Ni3PtGeSi3 (Pm, No. 6), at 6 gigapascals
functional: DFT-PBEsol
cell volume per atom: 12.6 Å3/atom

PbSb2O6 (R-3m, No. 166)
functional: DFT-PBE
cell volume per atom: 13.5 Å3/atom
experiment: PbSb2O6 (P-31m): volume 14.54 Å³/atom (diffraction)

HfTi3O8 (Cmmm), +0.5% biaxial strain in the (001) plane
functional: DFT-PBEsol
cell volume per atom: 10.9 Å3/atom

magnesium tin oxide (Mg2Sn3O5) (R3m, No. 160)
functional: DFT-PBE
cell volume per atom: 16.5 Å3/atom

Zr2TaNb2N5 (Imm2)
functional: DFT-PBE
cell volume per atom: 11.3 Å3/atom

Mn-Co compound MnCo (R-3m, No. 166), uniaxially strained by +1% along [11-20]
functional: MEAM (force field)
cell volume per atom: 11.5 Å3/atom

GeTa4C4Sn (P3m1)
functional: DFT-r2SCAN
cell volume per atom: 15.9 Å3/atom

Nb2CSn MAX phase
functional: SevenNet-0 (machine-learned potential)
cell volume per atom: 16.1 Å3/atom

ordered In0.25Ga0.75N (P-43m, No. 215)
functional: DFT-PBE
cell volume per atom: 12.7 Å3/atom

NiAs-type MoN, uniaxially strained by -2.4% along [0001]
functional: DFT-PBEsol
cell volume per atom: 9.7 Å3/atom
experiment: unstrained MoN (P63mc): volume 10.01 Å³/atom (diffraction)

barium zirconium titanium oxide (Ba3ZrTi2O9) (Pmm2, No. 25)
functional: rigid-ion Morse (force field)
remark: doubtful
cell volume per atom: 13.5 Å3/atom

WMo6C7 (P-6m2), +0.8% biaxial strain in the (11-20) plane
functional: DFT-PBEsol
cell volume per atom: 10.3 Å3/atom